{"formula": "V2O3", "sg": "C2/m", "case": "(100) surface, 9.9 Å film", "xc": "DFT-r2SCAN", "remark": "doubtful: the cells may be in different spin or electronic states, so their differences needn't come from the stated change", "surface energy [J/m²]": 1.17}
{"formula": "BBaBiO4", "sg": "C2/m", "case": "(110)-oriented surface, thickness t = 9.5 Å", "xc": "r2SCAN+D3(BJ)-ATM", "electron affinity [eV]": 2.57}
{"formula": "S3Se7Sn3Zr2", "sg": "Cm", "case": "neutral fluorine interstitial (F_i), 30-atom supercell, referenced to the pure elements", "xc": "DFT-r2SCAN", "remark": "doubtful: it includes the strain energy of another functional's geometry", "formation energy [eV]": -2.53}
{"formula": "Al4GeO10Ti", "sg": "Amm2", "case": "selenium atom occupying an oxygen lattice site (SeO) (next to 2 Al and 1 Ti), 1 out of 30", "xc": "TPSSh", "calculated widest gap near the Fermi level [eV]": 3.046, "calculated gap between filled and empty levels [eV]": 3.046}
{"formula": "C5Ti4W4", "sg": "R3m", "xc": "vdW-DF2", "density of states within about 0.4 eV of the Fermi level [states/eV per atom]": 0.533}
{"formula": "Nb6RhW", "sg": "Pm-3", "case": "manganese atom occupying a tungsten lattice site (MnW), 1 out of 4", "xc": "DFT-PBEsol", "substitution energy [eV]": -0.22}
{"formula": "Ag12CdMg10Pb", "sg": "C2/m", "xc": "DFT-HSE06", "volume [Å³ per atom]": 18.9}
{"formula": "Ag2Rb2SeTe", "sg": "P-6m2", "case": "platinum atom occupying a silver lattice site (PtAg) (next to 3 Te), 1 out of 8", "xc": "AM05", "remark": "doubtful: the moment doesn't fit the electron count, so bands are partly filled on this k-mesh", "net spin moment of the cell [μB]": 0.555, "largest spin moment on one atom [μB]": 0.190}
{"formula": "AlNaSe2", "sg": "C2/m", "xc": "DFT-PBEsol", "calculated smallest direct gap [eV]": 2.565}
{"formula": "Sr2Ir4InGe3", "sg": "P-4m2", "case": "neutral Ir vacancy (site 2 of 3), 30-atom cell, from the pure elements", "xc": "r2SCAN+SOC", "remark": "doubtful: it includes the strain energy of another functional's geometry", "formation energy [eV]": 1.31}
{"formula": "Sb2Se3", "sg": "P-3m1", "xc": "HSE06+D3", "calculated band gap [eV]": 0.59, "measured": "Sb2Se3 (orthorhombic, Pnma): band gap 1.2 eV (0 K, approximate)"}
{"formula": "Ge2SeTe", "sg": "P2/m", "xc": "rVV10", "energy of mixing from GeTe and GeSe in the R-3m structure [meV/atom]": 6.966}
{"formula": "Ge9Si5", "sg": "Cm", "case": "neutral silicon monovacancy (VSi) (site 1 of 5), in the silicon-rich limit, using a cell of 42 atoms", "xc": "DFT-r2SCAN", "formation energy [eV]": 3.09}
{"formula": "AlSiO3", "sg": "P-31m", "case": "(10-10) surface, 12.3 Å film", "xc": "HISS", "calculated smallest direct gap [eV]": 5.902}
{"formula": "BNi6Si2", "sg": "P31m", "case": "neutral nickel monovacancy (VNi) (12-fold site), 27-atom simulation cell", "xc": "r2SCAN+rVV10", "density of states within about 0.4 eV of the Fermi level [states/eV per atom]": 0.452}
{"formula": "gahnite (Al2O4Zn)", "case": "cadmium atom occupying a zinc lattice site (CdZn), 1 out of 8", "xc": "HISS", "calculated widest gap near the Fermi level [eV]": 6.846, "calculated gap between filled and empty levels [eV]": 6.846}
{"formula": "Al3As3InSb", "sg": "Pm", "xc": "DFT-PBEsol", "calculated widest gap near the Fermi level [eV]": 0.692, "calculated gap between filled and empty levels [eV]": 0.692}
{"formula": "SSeSn", "sg": "C2", "case": "neutral tin on the selenium site (SnSe), 36-atom simulation cell", "xc": "DFT-HSE06", "calculated widest gap near the Fermi level [eV]": 1.750, "calculated gap between filled and empty levels [eV]": 1.750, "measured": "SSeSn (alloy, P-3m1): band gap 1.59 eV (nanostructure, diffuse reflectance)"}
{"formula": "Se4SnTi", "sg": "C2/m", "case": "2D slab, 4 monolayers", "xc": "vdW-DF-C09", "work function [eV]": 5.99}
{"formula": "Sc6GeTe5", "sg": "C2/m", "xc": "DFT-PBEsol", "bulk modulus [GPa]": 69}
{"formula": "TiVZn4", "sg": "P4/mmm", "case": "(110)-oriented surface, thickness t = 5.8 Å", "xc": "WC", "work function [eV]": 3.53}
{"formula": "Sc2SeTe", "sg": "R3m", "case": "iodine atom occupying a tellurium lattice site (ITe), 1 out of 7", "xc": "DFT-PBEsol", "density of states within about 0.4 eV of the Fermi level [states/eV per atom]": 0.548}
{"formula": "Bi2O4Sr", "sg": "R-3m", "case": "germanium atom occupying a bismuth lattice site (GeBi), 1 out of 8", "xc": "HSE06+D3(BJ)", "calculated gap between filled and empty levels [eV]": 0.000}
{"formula": "KNCO", "sg": "R3m", "case": "(11-20) surface, 8.3 Å film", "xc": "HLE17", "ionization potential [eV]": 7.21}
{"formula": "CoNi4", "sg": "I4/m", "case": "(001)-oriented surface, thickness t = 6.9 Å", "xc": "DFT (LDA)", "work function [eV]": 4.92}
{"formula": "Ni2SbSn2", "sg": "P-1", "case": "arsenic atom occupying an antimony lattice site (AsSb), 1 out of 6", "xc": "BEEF-vdW", "remark": "doubtful: it includes the strain energy of another functional's geometry", "substitution energy [eV]": -0.01}
{"formula": "L10 NiFe", "sg": "P4/mmm", "case": "Au substituting for Ni, 1 in 16", "xc": "SOGGA", "density of states within about 0.4 eV of the Fermi level [states/eV per atom]": 0.792, "spin polarisation near the Fermi level [%]": -43.36, "net spin moment of the cell [μB]": 52.1, "largest spin moment on one atom [μB]": 2.667}
{"formula": "CdS", "sg": "P42/mnm", "case": "(110)-oriented surface, thickness t = 17.5 Å", "xc": "DFT-HSE06", "calculated smallest direct gap [eV]": 0.571, "measured": "bulk CdS (wurtzite, P63mc): band gap 2.41 eV (300 K)"}
{"formula": "Mo6Nb5Ti", "sg": "Immm", "xc": "vdW-DF3-opt2", "density of states within about 0.4 eV of the Fermi level [states/eV per atom]": 0.884}
{"formula": "AgBaTe3V", "sg": "P21/m", "case": "(001)-oriented surface, thickness t = 9.5 Å", "xc": "DFT-r2SCAN", "calculated band gap [eV]": 0.00}
{"formula": "Rb2LiCdF6", "sg": "Fm-3m", "xc": "DFT-r2SCAN", "formation energy [eV per atom]": -2.59}
{"formula": "Zr2Ta2WC5", "sg": "Cm", "case": "neutral Zr vacancy (site 1 of 2), 30-atom cell, from the pure elements", "xc": "vdW-DF2", "remark": "doubtful: it includes the strain energy of another functional's geometry", "formation energy [eV]": 3.59}